Relaxed structures from a DFT study of interstitial Ni in Sc2O3 (Ia-3)

They can include metastable forms and reference structures, such as a clean host or a free molecule. Learned potentials proposed many of the starting structures, and made any amorphous part.

A periodic cell (NiO96Sc64, charge +4), relaxed in r2SCAN:
161
Lattice="-9.8336 -9.8336 0 -9.8336 0 -9.8336 0 -9.8336 -9.8336" pbc="T T T"
O -11.449 -11.178 -18.515
O -16.025 -15.651 -18.291
O -13.598 -13.137 -18.321
Sc -12.608 -14.967 -17.223
Ni -12.293 -12.291 -17.209
Sc -11.976 -9.616 -17.195
Sc -14.967 -12.305 -16.893
Sc -9.805 -7.357 -16.842
O -13.405 -10.986 -16.364
O -16.023 -13.851 -16.128
O -10.987 -11.445 -16.097
O -8.558 -8.932 -16.126
O -15.694 -18.261 -16.047
O -13.804 -16.141 -16.038
O -13.136 -13.404 -15.904
O -18.268 -16.052 -15.685
O -11.211 -8.56 -15.65
Sc -7.366 -7.738 -14.757
Sc -12.274 -16.885 -14.726
Sc -14.795 -14.823 -14.712
Sc -17.226 -12.658 -14.722
Sc -9.795 -9.789 -14.678
Sc -9.832 -4.918 -14.749
Sc -12.306 -11.976 -14.534
O -13.36 -18.373 -13.813
O -16.135 -16.038 -13.825
O -11.247 -13.481 -13.776
O -8.449 -11.119 -13.815
O -13.374 -8.558 -13.849
O -10.769 -16.143 -13.469
O -15.652 -13.374 -13.474
O -13.851 -11.212 -13.478
O -8.909 -8.449 -13.463
O -13.465 -15.686 -13.367
O -18.365 -13.817 -13.35
O -8.552 -13.816 -13.357
O -11.12 -10.778 -13.359
O -6.211 -8.886 -13.359
O -10.768 -6.316 -13.448
Sc -14.751 -17.223 -12.63
Sc -9.809 -12.309 -12.615
Sc -11.95 -14.766 -12.259
Sc -16.845 -14.744 -12.283
Sc -12.657 -9.806 -12.274
Sc -7.712 -9.832 -12.278
Sc -2.798 -9.818 -12.325
Sc -11.925 -4.945 -12.309
Sc -9.831 -17.195 -11.954
Sc -4.941 -12.275 -11.969
Sc -14.759 -12.295 -11.924
Sc -9.84 -7.384 -11.93
O -11.118 -18.732 -11.217
O -8.538 -15.698 -11.224
O -13.467 -13.805 -11.231
O -16.051 -10.767 -11.232
O -6.197 -10.769 -11.226
O -11.13 -8.888 -11.238
O -8.544 -5.842 -11.218
O -10.769 -13.363 -11.112
O -18.765 -11.21 -11.109
O -8.895 -11.223 -11.127
O -13.815 -8.435 -11.136
O -3.98 -8.442 -11.116
O -5.862 -6.308 -11.128
O -10.732 -3.539 -11.105
O -11.222 -16.044 -10.772
O -16.155 -13.452 -10.778
O -6.301 -13.465 -10.768
O -13.362 -11.113 -10.789
O -3.504 -11.102 -10.809
O -8.441 -8.54 -10.782
O -11.209 -6.192 -10.735
Sc -12.279 -2.774 -10.051
Sc -17.191 -11.926 -9.861
Sc -2.475 -7.698 -9.858
Sc -9.76 -4.956 -9.879
Sc -7.383 -16.846 -9.827
Sc -14.743 -14.744 -9.829
Sc -9.837 -14.744 -9.827
Sc -12.29 -12.635 -9.826
Sc -7.408 -11.952 -9.849
Sc -14.751 -9.832 -9.835
Sc -9.84 -9.838 -9.827
Sc -4.926 -9.824 -9.843
Sc -12.288 -7.743 -9.843
Sc -7.36 -7.038 -9.836
O -8.436 -13.468 -8.888
O -11.232 -11.117 -8.895
O -6.309 -8.552 -8.897
O -16.149 -8.531 -8.899
O -13.372 -6.189 -8.935
O -3.53 -6.196 -8.898
O -8.442 -3.63 -8.888
O -15.706 -11.22 -8.553
O -5.891 -11.246 -8.565
O -10.779 -8.436 -8.551
O -8.888 -16.156 -8.536
O -13.813 -13.352 -8.549
O -0.945 -8.441 -8.546
O -8.899 -6.301 -8.55
O -8.561 -0.899 -8.455
O -11.118 -13.811 -8.435
O -8.555 -10.77 -8.447
O -13.471 -8.878 -8.446
O -3.649 -8.859 -8.421
O -6.21 -5.854 -8.444
O -11.18 -3.762 -8.221
Sc -9.841 -12.29 -7.717
Sc -14.778 -7.392 -7.741
Sc -4.933 -7.342 -7.716
Sc -9.617 -2.445 -7.691
Sc -7.743 -14.76 -7.379
Sc -16.841 -9.824 -7.371
Sc -11.949 -9.84 -7.373
Sc -7.052 -9.809 -7.392
Sc -7.698 -4.941 -7.358
Sc -2.801 -4.91 -7.377
Sc -9.817 -7.408 -7.035
Sc -4.91 -2.459 -7.032
O -13.466 -10.771 -6.315
O -8.539 -8.895 -6.306
O -11.101 -5.89 -6.331
O -1.279 -5.871 -6.304
O -6.196 -3.98 -6.303
O -8.878 -13.363 -6.196
O -10.771 -11.231 -6.2
O -5.85 -8.449 -6.201
O -3.971 -6.314 -6.2
O -8.859 -3.503 -6.185
O -6.308 -11.121 -5.861
O -11.219 -8.554 -5.853
O -8.44 -6.198 -5.852
O -3.518 -3.633 -5.855
O -6.314 -1.282 -5.861
Sc -12.293 -11.949 -4.924
Sc -14.746 -9.84 -4.923
Sc -9.84 -9.84 -4.921
Sc -4.989 -9.796 -4.871
Sc -7.388 -7.713 -4.915
Sc -2.462 -7.007 -4.907
Sc -9.824 -4.926 -4.907
Sc -4.91 -4.913 -4.923
Sc -7.342 -2.799 -4.9
O -8.429 -11.131 -3.971
O -6.308 -6.211 -3.968
O -1.387 -3.637 -3.961
O -8.886 -8.443 -3.623
O -5.854 -3.527 -3.623
O -3.981 -1.387 -3.639
O -11.116 -10.779 -3.519
O -6.205 -8.909 -3.531
O -3.619 -5.863 -3.512
Sc -9.824 -12.289 -2.826
Sc -4.909 -7.367 -2.821
Sc -7.737 -9.841 -2.466
Sc -7.037 -4.919 -2.472
O -3.63 -3.973 -1.392
O -5.84 -6.302 -1.287
O -8.447 -8.546 -0.925
Sc -4.955 -4.962 -0.072
Sc -9.788 -9.761 -0.038

A periodic cell (NiO96Sc64), relaxed in r2SCAN:
161
Lattice="-9.8336 -9.8336 0 -9.8336 0 -9.8336 0 -9.8336 -9.8336" pbc="T T T"
O -11.242 -11.117 -18.723
O -13.814 -13.36 -18.38
O -16.034 -15.689 -18.271
Sc -12.646 -14.755 -17.213
Sc -11.947 -9.836 -17.198
Sc -14.749 -12.294 -16.861
Sc -9.833 -7.375 -16.85
O -16.033 -13.815 -16.151
O -13.464 -10.775 -16.141
O -8.549 -8.894 -16.136
O -15.687 -18.271 -16.035
O -13.803 -16.153 -16.042
O -10.777 -11.228 -16.031
O -18.271 -16.042 -15.687
O -13.351 -13.465 -15.693
O -11.228 -8.546 -15.682
Sc -12.279 -16.858 -14.757
Sc -14.744 -14.754 -14.758
Sc -17.204 -12.648 -14.757
Sc -12.294 -11.943 -14.749
Sc -14.753 -9.84 -14.746
Sc -9.837 -9.836 -14.744
Sc -4.911 -9.827 -14.739
Sc -7.379 -7.729 -14.748
Sc -9.826 -4.92 -14.744
O -13.346 -18.384 -13.817
O -16.136 -16.047 -13.835
O -11.212 -13.46 -13.828
O -8.443 -11.126 -13.809
O -13.361 -8.55 -13.811
O -10.755 -16.143 -13.478
O -15.684 -13.364 -13.479
O -13.812 -11.231 -13.466
O -8.895 -8.444 -13.458
O -10.769 -6.31 -13.455
O -13.453 -15.698 -13.363
O -18.377 -13.814 -13.363
O -8.541 -13.819 -13.358
O -11.12 -10.777 -13.353
O -6.205 -8.901 -13.36
Sc -14.744 -17.228 -12.673
Sc -9.826 -12.294 -12.648
Sc -16.868 -14.767 -12.31
Sc -11.915 -14.752 -12.314
Sc -12.637 -9.835 -12.296
Sc -7.725 -9.84 -12.291
Sc -2.808 -9.833 -12.289
Sc -11.939 -4.915 -12.287
Sc -14.755 -12.296 -11.951
Sc -9.829 -17.201 -11.948
Sc -4.916 -12.293 -11.935
Sc -9.836 -7.379 -11.939
O -13.431 -13.836 -11.261
O -11.124 -18.719 -11.231
O -8.542 -15.689 -11.225
O -18.8 -11.178 -11.155
O -6.204 -10.774 -11.227
O -16.063 -10.747 -11.235
O -11.12 -8.897 -11.226
O -5.892 -6.379 -11.167
O -8.554 -5.865 -11.232
O -10.749 -13.362 -11.129
O -8.892 -11.233 -11.122
O -13.81 -8.438 -11.121
O -3.975 -8.43 -11.122
O -10.77 -3.519 -11.123
O -11.228 -16.041 -10.779
O -16.209 -13.483 -10.818
O -6.307 -13.463 -10.765
O -13.335 -11.111 -10.788
O -3.521 -11.119 -10.771
O -8.442 -8.557 -10.771
O -11.232 -6.205 -10.77
Sc -17.344 -11.869 -9.853
Sc -4.82 -5.126 -9.934
Sc -7.374 -16.858 -9.832
Sc -9.827 -14.757 -9.831
Sc -12.261 -12.641 -9.85
Sc -7.372 -11.945 -9.831
Sc -14.752 -9.82 -9.85
Sc -9.831 -9.84 -9.834
Sc -4.919 -9.834 -9.833
Sc -0.029 -9.808 -9.832
Sc -12.289 -7.728 -9.834
Sc -2.446 -7.739 -9.831
Sc -7.385 -7.044 -9.832
Sc -14.748 -4.92 -9.832
Sc -9.838 -4.918 -9.838
Sc -12.294 -2.809 -9.833
Ni -15.233 -12.812 -9.379
O -8.428 -13.469 -8.895
O -11.218 -11.126 -8.898
O -6.312 -8.561 -8.89
O -16.146 -8.538 -8.893
O -13.356 -6.21 -8.897
O -8.484 -3.607 -8.907
O -3.462 -6.237 -8.843
O -8.885 -6.299 -8.551
O -8.893 -16.153 -8.542
O -13.687 -13.315 -8.452
O -15.676 -11.158 -8.478
O -5.852 -11.233 -8.546
O -10.764 -8.438 -8.549
O -0.945 -8.434 -8.537
O -6.176 -5.9 -8.461
O -11.092 -13.825 -8.439
O -8.541 -10.777 -8.44
O -13.458 -8.9 -8.443
O -3.629 -8.911 -8.44
O -11.134 -3.979 -8.441
O -8.577 -0.909 -8.43
Sc -9.824 -12.299 -7.726
Sc -14.747 -7.378 -7.729
Sc -4.908 -7.394 -7.703
Sc -9.855 -2.462 -7.717
Sc -7.721 -14.755 -7.375
Sc -16.86 -9.818 -7.357
Sc -11.934 -9.833 -7.378
Sc -7.022 -9.842 -7.375
Sc -7.685 -4.892 -7.414
Sc -2.782 -4.914 -7.338
Sc -9.821 -7.368 -7.033
Sc -4.899 -2.451 -6.905
O -13.444 -10.756 -6.281
O -8.539 -8.89 -6.318
O -11.114 -5.854 -6.32
O -1.278 -5.86 -6.293
O -6.195 -3.987 -6.277
O -8.891 -13.364 -6.206
O -10.765 -11.229 -6.206
O -5.852 -8.447 -6.2
O -3.973 -6.314 -6.184
O -8.879 -3.517 -6.215
O -6.308 -11.127 -5.857
O -11.219 -8.543 -5.863
O -8.416 -6.193 -5.88
O -3.517 -3.632 -5.79
O -6.31 -1.283 -5.815
Sc -12.278 -11.93 -4.898
Sc -9.827 -9.831 -4.927
Sc -7.373 -7.718 -4.925
Sc -2.456 -7.03 -4.901
Sc -9.816 -4.916 -4.937
Sc -4.915 -4.93 -4.889
Sc -7.377 -2.818 -4.902
O -8.436 -11.124 -3.99
O -6.314 -6.208 -3.964
O -1.385 -3.627 -3.974
O -8.895 -8.431 -3.64
O -5.855 -3.525 -3.612
O -3.979 -1.392 -3.618
O -11.12 -10.763 -3.526
O -6.208 -8.893 -3.531
O -3.627 -5.868 -3.502
Sc -9.836 -12.293 -2.823
Sc -4.921 -7.383 -2.803
Sc -7.737 -9.819 -2.474
Sc -7.022 -4.917 -2.447
O -3.628 -3.978 -1.392
O -5.854 -6.313 -1.283
O -8.445 -8.538 -0.939

A periodic cell (NiO96Sc64, charge +1, atomic moments summing to 1 μB), relaxed in r2SCAN with forces of up to 0.10 eV/Å left:
161
Lattice="-9.8336 -9.8336 0 -9.8336 0 -9.8336 0 -9.8336 -9.8336" pbc="T T T"
O -11.284 -11.139 -18.633
O -13.887 -13.419 -18.429
O -16.051 -15.701 -18.283
Sc -12.673 -14.88 -17.242
Ni -12.291 -12.292 -17.208
Sc -11.911 -9.704 -17.175
Sc -14.856 -12.325 -16.894
Sc -9.812 -7.349 -16.844
O -13.407 -10.85 -16.2
O -16.047 -13.833 -16.133
O -8.534 -8.882 -16.134
O -15.685 -18.277 -16.039
O -13.822 -16.167 -16.04
O -10.698 -11.165 -15.988
O -13.3 -13.445 -15.785
O -18.268 -16.029 -15.681
O -11.199 -8.501 -15.656
Sc -12.284 -16.872 -14.745
Sc -14.735 -14.748 -14.749
Sc -17.216 -12.647 -14.738
Sc -12.246 -11.921 -14.653
Sc -9.802 -9.803 -14.717
Sc -7.36 -7.715 -14.748
O -13.353 -18.376 -13.809
O -16.123 -16.024 -13.821
O -11.226 -13.463 -13.8
O -8.421 -11.113 -13.79
O -13.351 -8.556 -13.833
O -10.768 -16.145 -13.468
O -15.673 -13.354 -13.469
O -13.805 -11.225 -13.465
O -13.451 -15.68 -13.368
O -18.373 -13.812 -13.35
O -8.552 -13.818 -13.36
O -6.195 -8.882 -13.352
O -8.869 -8.41 -13.44
O -10.765 -6.305 -13.449
O -11.102 -10.762 -13.317
Sc -14.742 -17.201 -12.641
Sc -9.811 -12.294 -12.626
Sc -11.937 -14.755 -12.283
Sc -16.851 -14.747 -12.291
Sc -12.645 -9.821 -12.281
Sc -7.712 -9.819 -12.279
Sc -2.813 -9.829 -12.301
Sc -11.938 -4.93 -12.303
Sc -4.939 -12.29 -11.958
Sc -9.841 -17.217 -11.943
Sc -14.749 -12.293 -11.938
Sc -9.828 -7.359 -11.922
O -11.131 -18.738 -11.215
O -8.555 -15.703 -11.232
O -13.46 -13.813 -11.23
O -16.043 -10.773 -11.233
O -6.198 -10.767 -11.222
O -11.117 -8.885 -11.231
O -8.549 -5.826 -11.204
O -10.767 -13.357 -11.119
O -18.744 -11.23 -11.114
O -8.892 -11.219 -11.116
O -13.818 -8.445 -11.134
O -3.98 -8.439 -11.116
O -5.86 -6.309 -11.123
O -10.779 -3.525 -11.119
O -11.229 -16.041 -10.775
O -16.143 -13.459 -10.775
O -6.33 -13.471 -10.792
O -13.356 -11.124 -10.778
O -3.524 -11.121 -10.784
O -8.439 -8.534 -10.76
O -11.232 -6.195 -10.751
Sc -12.338 -2.829 -9.93
Sc -7.39 -16.869 -9.836
Sc -14.747 -14.746 -9.832
Sc -9.835 -14.75 -9.834
Sc -12.289 -12.642 -9.831
Sc -17.201 -11.937 -9.845
Sc -7.385 -11.946 -9.844
Sc -14.75 -9.844 -9.837
Sc -9.834 -9.831 -9.828
Sc -4.911 -9.829 -9.828
Sc -0.014 -9.837 -9.834
Sc -12.293 -7.748 -9.845
Sc -2.465 -7.712 -9.84
Sc -7.378 -7.015 -9.826
Sc -9.842 -4.909 -9.816
O -8.439 -13.463 -8.894
O -11.227 -11.121 -8.898
O -16.149 -8.555 -8.902
O -6.306 -8.543 -8.897
O -13.385 -6.25 -8.928
O -3.525 -6.197 -8.896
O -8.439 -3.623 -8.887
O -5.871 -11.225 -8.556
O -8.898 -16.14 -8.545
O -13.813 -13.352 -8.547
O -15.694 -11.23 -8.547
O -10.777 -8.44 -8.543
O -0.929 -8.417 -8.544
O -8.906 -6.298 -8.538
O -8.538 -0.917 -8.45
O -11.12 -13.812 -8.442
O -8.548 -10.773 -8.442
O -13.467 -8.911 -8.446
O -3.621 -8.877 -8.426
O -6.207 -5.85 -8.438
O -11.177 -3.9 -8.384
Sc -9.836 -12.292 -7.725
Sc -14.773 -7.401 -7.74
Sc -4.919 -7.363 -7.727
Sc -9.728 -2.426 -7.69
Sc -7.732 -14.757 -7.381
Sc -16.853 -9.827 -7.368
Sc -11.944 -9.842 -7.375
Sc -7.032 -9.826 -7.384
Sc -7.718 -4.924 -7.365
Sc -2.807 -4.907 -7.375
Sc -9.831 -7.387 -7.024
Sc -4.915 -2.458 -7.024
O -13.464 -10.771 -6.308
O -8.543 -8.9 -6.311
O -11.129 -5.873 -6.325
O -1.283 -5.838 -6.305
O -6.203 -3.977 -6.308
O -8.89 -13.353 -6.203
O -10.772 -11.231 -6.202
O -5.844 -8.452 -6.213
O -3.973 -6.31 -6.207
O -8.88 -3.525 -6.193
O -6.311 -11.128 -5.863
O -11.225 -8.553 -5.854
O -8.444 -6.207 -5.852
O -3.523 -3.629 -5.852
O -6.312 -1.287 -5.855
Sc -9.834 -14.74 -4.913
Sc -12.295 -11.942 -4.919
Sc -9.837 -9.838 -4.918
Sc -4.908 -9.841 -4.934
Sc -7.372 -7.736 -4.924
Sc -2.457 -7.002 -4.906
Sc -9.839 -4.921 -4.922
Sc -4.916 -4.919 -4.921
Sc -7.366 -2.805 -4.905
Sc -4.915 0 -4.915
O -8.44 -11.125 -3.975
O -6.31 -6.217 -3.99
O -1.394 -3.626 -3.972
O -8.889 -8.442 -3.628
O -5.858 -3.531 -3.633
O -3.984 -1.393 -3.63
O -11.123 -10.772 -3.519
O -6.201 -8.926 -3.546
O -3.632 -5.866 -3.519
Sc -9.834 -12.291 -2.812
Sc -4.922 -7.393 -2.828
Sc -7.732 -9.838 -2.459
Sc -7.037 -4.932 -2.471
O -3.648 -3.989 -1.433
O -5.88 -6.342 -1.311
O -8.46 -8.56 -0.929
Sc -4.948 -4.947 -0.034

A periodic cell (NiO96Sc64, charge +3, atomic moments summing to 1 μB), relaxed in r2SCAN with forces of up to 0.11 eV/Å left:
161
Lattice="-9.8336 -9.8336 0 -9.8336 0 -9.8336 0 -9.8336 -9.8336" pbc="T T T"
O -11.442 -11.189 -18.516
O -13.735 -13.287 -18.392
O -16.036 -15.668 -18.286
Sc -12.631 -14.948 -17.242
Ni -12.292 -12.292 -17.209
Sc -11.953 -9.635 -17.178
Sc -14.934 -12.317 -16.907
Sc -9.805 -7.353 -16.841
O -13.402 -10.951 -16.315
O -16.022 -13.846 -16.129
O -8.548 -8.915 -16.132
O -15.693 -18.267 -16.046
O -13.813 -16.143 -16.039
O -10.849 -11.295 -16.027
O -13.142 -13.394 -15.902
O -18.266 -16.044 -15.683
O -11.202 -8.529 -15.649
Sc -7.374 -7.736 -14.753
Sc -12.279 -16.878 -14.732
Sc -14.785 -14.807 -14.718
Sc -17.222 -12.652 -14.729
Sc -9.807 -9.826 -14.714
Sc -12.258 -11.94 -14.57
O -13.361 -18.373 -13.813
O -16.131 -16.032 -13.828
O -11.237 -13.473 -13.783
O -8.436 -11.122 -13.806
O -13.366 -8.559 -13.847
O -10.771 -16.146 -13.466
O -15.657 -13.368 -13.474
O -13.825 -11.221 -13.481
O -8.902 -8.446 -13.464
O -10.766 -6.308 -13.45
O -13.463 -15.682 -13.367
O -18.367 -13.813 -13.35
O -8.548 -13.823 -13.356
O -6.208 -8.884 -13.359
O -11.105 -10.772 -13.32
Sc -14.752 -17.219 -12.634
Sc -9.801 -12.309 -12.613
Sc -11.945 -14.761 -12.266
Sc -16.85 -14.742 -12.284
Sc -12.653 -9.811 -12.276
Sc -7.72 -9.824 -12.284
Sc -2.805 -9.822 -12.319
Sc -11.93 -4.94 -12.309
Sc -9.831 -17.199 -11.95
Sc -4.949 -12.275 -11.971
Sc -14.752 -12.294 -11.932
Sc -9.837 -7.381 -11.935
O -11.12 -18.736 -11.217
O -8.542 -15.701 -11.225
O -13.464 -13.808 -11.231
O -16.049 -10.772 -11.233
O -6.202 -10.762 -11.227
O -11.129 -8.883 -11.233
O -8.55 -5.833 -11.212
O -10.766 -13.364 -11.113
O -18.76 -11.216 -11.109
O -8.894 -11.219 -11.122
O -13.818 -8.443 -11.135
O -3.978 -8.438 -11.118
O -5.865 -6.307 -11.13
O -10.758 -3.53 -11.103
O -11.222 -16.044 -10.772
O -16.15 -13.454 -10.78
O -6.315 -13.462 -10.777
O -13.362 -11.118 -10.785
O -3.513 -11.11 -10.802
O -8.445 -8.534 -10.776
O -11.217 -6.192 -10.738
Sc -12.325 -2.81 -10.015
Sc -17.196 -11.933 -9.855
Sc -7.401 -11.946 -9.85
Sc -2.471 -7.705 -9.853
Sc -9.789 -4.936 -9.854
Sc -7.376 -16.848 -9.832
Sc -14.745 -14.744 -9.832
Sc -9.834 -14.747 -9.827
Sc -12.288 -12.637 -9.828
Sc -14.753 -9.837 -9.835
Sc -9.839 -9.834 -9.828
Sc -4.925 -9.821 -9.842
Sc -12.292 -7.747 -9.843
Sc -7.369 -7.029 -9.837
O -8.435 -13.465 -8.89
O -11.231 -11.118 -8.895
O -16.151 -8.54 -8.9
O -6.311 -8.545 -8.899
O -13.381 -6.22 -8.936
O -3.529 -6.196 -8.901
O -8.442 -3.624 -8.883
O -13.813 -13.352 -8.55
O -15.707 -11.225 -8.551
O -5.884 -11.233 -8.564
O -8.89 -16.15 -8.539
O -10.78 -8.438 -8.546
O -0.937 -8.44 -8.546
O -8.904 -6.3 -8.546
O -8.562 -0.904 -8.455
O -11.117 -13.81 -8.439
O -8.553 -10.769 -8.445
O -13.473 -8.894 -8.445
O -3.639 -8.863 -8.421
O -6.211 -5.852 -8.445
O -11.181 -3.799 -8.27
Sc -9.837 -12.29 -7.72
Sc -14.78 -7.396 -7.744
Sc -4.929 -7.349 -7.721
Sc -9.651 -2.433 -7.676
Sc -7.739 -14.759 -7.38
Sc -16.845 -9.825 -7.371
Sc -11.949 -9.84 -7.373
Sc -7.044 -9.814 -7.391
Sc -7.707 -4.937 -7.359
Sc -2.802 -4.91 -7.378
Sc -9.822 -7.402 -7.03
Sc -4.914 -2.46 -7.03
O -13.467 -10.773 -6.312
O -8.54 -8.898 -6.306
O -11.111 -5.886 -6.33
O -1.278 -5.855 -6.306
O -6.199 -3.981 -6.305
O -8.877 -13.358 -6.199
O -10.772 -11.231 -6.2
O -5.846 -8.451 -6.205
O -3.971 -6.312 -6.205
O -8.868 -3.518 -6.186
O -6.309 -11.127 -5.867
O -11.222 -8.554 -5.85
O -8.44 -6.206 -5.851
O -3.521 -3.632 -5.856
O -6.316 -1.286 -5.86
Sc -9.831 -14.747 -4.915
Sc -12.296 -11.947 -4.923
Sc -14.75 -9.837 -4.924
Sc -9.839 -9.84 -4.918
Sc -4.962 -9.816 -4.896
Sc -7.381 -7.723 -4.915
Sc -2.459 -7.004 -4.908
Sc -9.825 -4.93 -4.908
Sc -4.911 -4.917 -4.923
Sc -7.35 -2.805 -4.9
O -8.434 -11.131 -3.97
O -6.305 -6.217 -3.974
O -1.388 -3.632 -3.966
O -8.885 -8.444 -3.621
O -5.857 -3.531 -3.628
O -3.985 -1.386 -3.638
O -11.12 -10.777 -3.519
O -6.2 -8.919 -3.538
O -3.621 -5.868 -3.518
Sc -9.831 -12.291 -2.818
Sc -4.913 -7.371 -2.816
Sc -7.732 -9.843 -2.467
Sc -7.03 -4.928 -2.466
O -3.645 -3.978 -1.431
O -5.847 -6.305 -1.287
O -8.452 -8.553 -0.923
Sc -9.799 -9.777 -0.033
Sc -4.943 -4.924 -0.037

A periodic cell (NiO48Sc32), relaxed in r2SCAN with forces of up to 0.11 eV/Å left:
81
Lattice="0 0 -9.8336 0 9.8336 0 9.8336 0 0" pbc="T T T"
Sc 9.829 4.919 -9.826
Sc 7.366 7.034 -9.819
O 6.261 3.576 -8.953
O 8.486 8.572 -8.955
O 3.511 1.291 -8.908
O 1.439 6.201 -8.921
O 5.795 6.261 -8.571
O 3.995 8.447 -8.551
O 8.885 1.4 -8.548
O 0.933 3.523 -8.547
O 3.62 3.964 -8.452
O 1.338 8.952 -8.487
O 6.197 0.919 -8.448
O 8.541 5.872 -8.415
Sc 0.143 7.41 -7.791
Sc 4.887 2.429 -7.742
Sc 2.817 0.011 -7.375
Sc 6.959 4.77 -7.411
Sc 2.126 4.904 -7.374
Sc 7.713 9.817 -7.385
Sc 9.826 2.446 -7.029
Sc 4.929 7.383 -7.034
Ni 7.842 6.907 -6.91
O 1.279 0.93 -6.312
O 8.518 3.925 -6.326
O 3.651 5.852 -6.317
O 6.177 8.953 -6.264
O 3.947 1.405 -6.207
O 5.827 3.476 -6.201
O 0.99 6.328 -6.232
O 8.878 8.416 -6.209
O 8.432 1.262 -5.854
O 1.366 3.642 -5.858
O 6.336 6.209 -5.87
O 3.515 8.549 -5.865
Sc 9.779 4.971 -4.97
Sc 4.888 0.022 -4.91
Sc 2.432 2.128 -4.921
Sc 7.376 2.788 -4.905
Sc 4.924 4.92 -4.921
Sc 2.47 7.027 -4.923
Sc 9.83 9.827 -4.918
Sc 7.339 7.79 -4.773
O 6.299 1.293 -3.964
O 3.519 3.646 -4.002
O 1.393 8.545 -3.982
O 8.422 6.231 -3.925
O 0.914 1.397 -3.644
O 8.891 3.549 -3.644
O 1.273 5.859 -3.551
O 3.986 6.312 -3.636
O 5.798 8.488 -3.578
O 3.603 0.971 -3.522
O 6.204 3.982 -3.523
O 8.548 8.922 -3.476
Sc 4.903 2.473 -2.817
Sc 0.01 7.373 -2.789
Sc 2.098 0.015 -2.474
Sc 2.786 4.922 -2.485
Sc 7.008 0.029 -2.428
Sc 7.723 4.922 -2.444
Sc 9.826 2.486 -2.128
Sc 4.906 7.376 -2.098
O 8.543 0.969 -1.406
O 1.272 4.003 -1.397
O 6.2 5.864 -1.401
O 3.623 8.908 -1.405
O 5.84 1.405 -1.291
O 3.943 3.524 -1.314
O 8.897 6.316 -1.263
O 0.95 8.45 -1.295
O 1.392 1.312 -0.972
O 3.51 6.207 -0.969
O 8.436 3.635 -0.93
O 6.301 8.55 -0.919
Sc 0.006 0.027 -0.021
Sc 4.907 0.008 -0.01
Sc 7.373 2.097 -0.011
Sc 2.441 2.815 -0.015
Sc 4.896 4.909 -0.029
Sc 2.486 7.742 -0.029

A periodic cell (NiO48Sc32, charge +1, atomic moments summing to 1 μB), relaxed in r2SCAN with forces of up to 0.15 eV/Å left:
81
Lattice="0 0 -9.8336 0 9.8336 0 9.8336 0 0" pbc="T T T"
Sc 2.457 7.713 -9.83
O 3.534 1.304 -8.916
O 6.297 3.633 -8.914
O 1.375 6.2 -8.913
O 8.399 8.528 -8.928
O 8.858 1.413 -8.574
O 0.936 3.547 -8.569
O 5.835 6.308 -8.553
O 3.976 8.444 -8.555
O 6.166 0.954 -8.472
O 8.515 5.801 -8.476
O 3.62 3.987 -8.45
O 1.269 8.894 -8.375
Sc 9.781 7.255 -7.765
Sc 4.913 2.485 -7.738
Sc 2.92 0.031 -7.38
Sc 2.113 4.929 -7.378
Sc 6.997 4.911 -7.386
Sc 7.597 9.81 -7.432
Sc 9.819 2.562 -7.067
Sc 4.897 7.362 -7.029
Ni 0.213 9.681 -6.96
O 1.425 1.144 -6.435
O 8.524 3.988 -6.309
O 3.613 5.867 -6.311
O 6.162 8.884 -6.311
O 4.041 1.398 -6.198
O 5.855 3.528 -6.214
O 0.919 6.317 -6.217
O 8.826 8.384 -6.239
O 8.535 1.217 -5.895
O 1.392 3.68 -5.852
O 6.298 6.203 -5.865
O 3.513 8.558 -5.85
Sc 2.492 2.152 -4.931
Sc 7.374 2.791 -4.934
Sc 4.91 4.927 -4.923
Sc 9.827 4.925 -4.912
Sc 2.434 7.047 -4.928
Sc 7.345 7.702 -4.918
Sc 4.913 9.829 -4.898
Sc 9.764 0.031 -4.625
O 6.339 1.273 -3.991
O 3.532 3.643 -3.988
O 8.429 6.201 -3.977
O 1.378 8.566 -3.929
O 0.972 1.433 -3.617
O 8.887 3.504 -3.647
O 6.215 3.964 -3.556
O 3.959 6.318 -3.641
O 5.844 8.43 -3.627
O 3.634 0.957 -3.519
O 1.283 5.861 -3.528
O 8.511 8.841 -3.454
Sc 4.923 2.468 -2.819
Sc 0.004 7.332 -2.774
Sc 2.806 4.921 -2.472
Sc 7.711 4.91 -2.479
Sc 2.138 0.015 -2.423
Sc 6.985 9.822 -2.439
Sc 9.832 2.488 -2.104
Sc 4.901 7.362 -2.12
O 8.538 0.94 -1.43
O 1.287 3.98 -1.411
O 6.186 5.843 -1.418
O 3.62 8.887 -1.396
O 5.843 1.393 -1.307
O 3.972 3.525 -1.303
O 8.878 6.299 -1.292
O 0.936 8.435 -1.257
O 8.43 3.625 -0.962
O 1.375 1.285 -0.924
O 3.5 6.211 -0.942
O 6.281 8.536 -0.941
Sc 4.9 0.006 -0.028
Sc 9.783 0.002 -0.043
Sc 7.357 2.125 -0.022
Sc 2.454 2.812 -0.009
Sc 4.902 4.918 -0.015
Sc 9.825 4.904 -0.036
Sc 7.343 7.007 -0.022
